Simulation summary

Calculations on In3AgAs2S2 (space group P-4m2) (at 600 K) with r²SCAN+rVV10 yield a Λ_median of heat-carrying phonons of 4.0 nm, a v_median of heat-carrying phonons of 1.5 km s⁻¹ and a median phonon lifetime (heat-carrying modes) of 2.8 ps. With r²SCAN+rVV10, we obtain for AlSiTe3 (space group P-31m) (at 600 K) a median group velocity vg of the heat carriers in the direction of maximum thermal conductivity of 1.7 km s⁻¹ and a median phonon lifetime (heat-carrying modes, κ_max direction) of 8.3 ps. Calculations on Cd4TeSe3 (space group Pmm2) with r2SCAN meta-GGA yield a refractive index na (E ∥ a) of 2.623, a n (E ∥ b) of 2.616 and a refractive index nc (E ∥ c) of 2.614. With r²SCAN with spin–orbit coupling, we obtain for hole carriers in CdTm2Ge2 (space group P4/mbm) (remark: The undoped crystal's own electrons and holes change the coefficient by 10 μV/K or more up to 10²¹ per cm³ at 300 K, up to 10²¹ at 600 K and up to 10²¹ at 900 K, and the second set's often at heavier doping and lower temperature too. Those values, of which some even have their sign reversed, hang on the overlap, and on giving electrons and holes the same relaxation time. r2SCAN can close a real gap. In the DFT code and without spin-orbit coupling, HSE06 gives these bands no gap) a largest ratio of power factor to scattering time at 300 K of 0.014 ×10¹⁰ W/(m K² s), a largest ratio of power factor to scattering time at 600 K of 0.27 ×10¹⁰ W/(m K² s) and a largest ratio of power factor to scattering time at 900 K of 1.4 ×10¹⁰ W/(m K² s). Experiment gives TaN (P6/mmm) a volume of 11.28 Å³/atom (diffraction). With r2SCAN meta-GGA, we obtain for TaN (space group I41md) an average volume per atom of 10.8 Å³/atom. Calculations on orthorhombic Mn2GdO5 (at 600 K) with r²SCAN+U yield a phonon frequency below which 50% of the heat is carried for a grain size of 100 nm of 78 cm^-1 and a phonon frequency below which 90% of the heat is carried for a grain size of 100 nm of 294 cm^-1. Calculations on Zn2CdMg2Te5 (space group I-4m2) (at 300 K) with r²SCAN+rVV10 yield a lattice thermal conductivity κL of an individual 100 nm crystallite along the a axis of 3.7 W/(m·K), a lattice thermal conductivity κL of an individual 100 nm crystallite along the b axis of 3.7 W/(m·K) and a c-axis lattice thermal conductivity of a single 100 nm grain of 1.6 W/(m·K). Calculations on negative charge carriers (e⁻) in LaYO4 (space group Cm) with r²SCAN with spin–orbit coupling yield a Seebeck coefficient at 900 K and a carrier concentration of 1e+18 cm⁻³ of -792 uV/K, a Seebeck coefficient at 900 K and a carrier concentration of 1e+19 cm⁻³ of -593 uV/K, a Seebeck coefficient at 900 K and a carrier concentration of 1e+20 cm⁻³ of -396 uV/K and a Seebeck coefficient at 900 K and a carrier concentration of 1e+21 cm⁻³ of -205 uV/K. Calculations on GeAsP (space group P21) with r²SCAN+rVV10 (remark: without LO-TO splitting) yield an ω_max(Γ) of 373 cm^-1. Calculations on hole carriers in AlNa3F6 (space group Immm) with r²SCAN with spin–orbit coupling yield a Seebeck coefficient at 300 K and a carrier concentration of 1e+18 cm⁻³ of 819 uV/K, a Seebeck coefficient at 300 K and a carrier concentration of 1e+19 cm⁻³ of 621 uV/K, a Seebeck coefficient at 300 K and a carrier concentration of 1e+20 cm⁻³ of 423 uV/K and a Seebeck coefficient at 300 K and a carrier concentration of 1e+21 cm⁻³ of 227 uV/K. Calculations on V4SiSe8 (space group F-43m) with r2SCAN meta-GGA yield a nearest-neighbour Si–Se distance of 2.34 angstrom and a nearest-neighbour V–Se distance of 2.44 angstrom. With r²SCAN and r²SCAN+rVV10, we obtain for Ga2MgTeSe3 (space group P1) a n for E ∥ (θ = 80° from z, φ = −47° from x) of 2.496, a n for E ∥ (θ = 79° from z, φ = 46° from x) of 2.511 and a n for E ∥ (θ = 15° from z, φ = −179° from x) of 2.577. With r2SCAN meta-GGA, we obtain for CdY2Ge2 (space group P4/mbm) a ∂Pa/∂T at constant strain at 300 K of 3.3 MPa/K, a thermal pressure coefficient along the b axis at 300 K of 3.3 MPa/K and a thermal pressure coefficient along the c axis at 300 K of 2.9 MPa/K. Calculations on hole carriers in K2NiF4-type MgRb2F4 with r²SCAN with spin–orbit coupling (remark: The holes are so heavy that they may hop rather than move in bands, which the calculation assumes) yield a Seebeck coefficient at 600 K and a carrier concentration of 1e+18 cm⁻³ of 926 uV/K, a Seebeck coefficient at 600 K and a carrier concentration of 1e+19 cm⁻³ of 728 uV/K, a Seebeck coefficient at 600 K and a carrier concentration of 1e+20 cm⁻³ of 530 uV/K and a Seebeck coefficient at 600 K and a carrier concentration of 1e+21 cm⁻³ of 332 uV/K. Calculations on Al10Si2O19 (space group Pm) with r2SCAN meta-GGA yield a n for E ∥ (θ = 57° from z, φ = 180° from x) of 1.605, a n for E ∥ (θ = 33° from z, φ = 0° from x) of 1.621 and a n (E ∥ b) of 1.644. Calculations on AlSrH5 (space group Pbcm) with r2SCAN meta-GGA yield an average vibrational frequency of the strontium atoms of 107 cm^-1, an average vibrational frequency of the aluminum atoms of 299 cm^-1 and an average vibrational frequency of the hydrogen atoms of 1031 cm^-1.